Zr6Ti2Re (C2/m)
functional: DFT-r2SCAN
mean atomic volume: 20.9 Å³ per atom

BePt4S5 (No. 119)
functional: DFT-r2SCAN
mean atomic volume: 17.8 Å³ per atom

NF3 (No. 161)
functional: rev-vdW-DF2
mean atomic volume: 15.6 Å³ per atom

ScMgB4 (No. 47)
functional: DFT-r2SCAN
mean atomic volume: 9.8 Å³ per atom

ScV(BO3)2 (R-3)
functional: DFT-r2SCAN
mean atomic volume: 9.5 Å³ per atom

BaMg2Cd4 (No. 139)
functional: DFT-r2SCAN
mean atomic volume: 25.2 Å³ per atom

ZrNb2 (No. 164)
functional: DFT-r2SCAN
mean atomic volume: 19.5 Å³ per atom

BAs3O6 (No. 4)
functional: DFT-r2SCAN
mean atomic volume: 15.7 Å³ per atom

Cs2Mg8Te9 (No. 221)
functional: r2SCAN+rVV10
mean atomic volume: 35.4 Å³ per atom

SrGeSF (R-3m)
functional: r2SCAN+rVV10
mean atomic volume: 22.2 Å³ per atom

Rb3Zn4As4Br (No. 123)
functional: DFT-PBEsol
mean atomic volume: 25.0 Å³ per atom

LiVRuSi (No. 129)
functional: DFT-r2SCAN
mean atomic volume: 13.4 Å³ per atom

CaMg2Bi2 (No. 164)
functional: DFT-r2SCAN
mean atomic volume: 30.1 Å³ per atom
expt.: volume = 29.57 Å³/atom (173 K, diffraction)

ZnGa2SiAs4 (No. 121)
functional: r2SCANh
mean atomic volume: 22.0 Å³ per atom

ScZrN2 (No. 194)
functional: DFT-PBEsol
mean atomic volume: 11.4 Å³ per atom

WCl3 (No. 193)
functional: r2SCAN+U+rVV10
mean atomic volume: 25.2 Å³ per atom

half-Heusler MgNiBi (F-43m)
functional: r2SCAN+rVV10
mean atomic volume: 19.6 Å³ per atom

Ca4GeN4 (No. 82)
functional: r2SCANh
mean atomic volume: 19.2 Å³ per atom

LiTa2AsTe2 (No. 194)
functional: DFT-r2SCAN
mean atomic volume: 20.8 Å³ per atom

Pr2CuSn4 (No. 62)
functional: DFT-r2SCAN
mean atomic volume: 25.9 Å³ per atom

Y2Th2N3 (No. 166)
functional: DFT-r2SCAN
mean atomic volume: 19.0 Å³ per atom

GeSiAs2 (No. 160)
functional: r2SCAN+rVV10
mean atomic volume: 23.4 Å³ per atom

Ba2BiH2 (No. 139)
functional: DFT-PBEsol
mean atomic volume: 26.8 Å³ per atom

NaSi2P3 (No. 36)
functional: DFT-HSE06
mean atomic volume: 20.8 Å³ per atom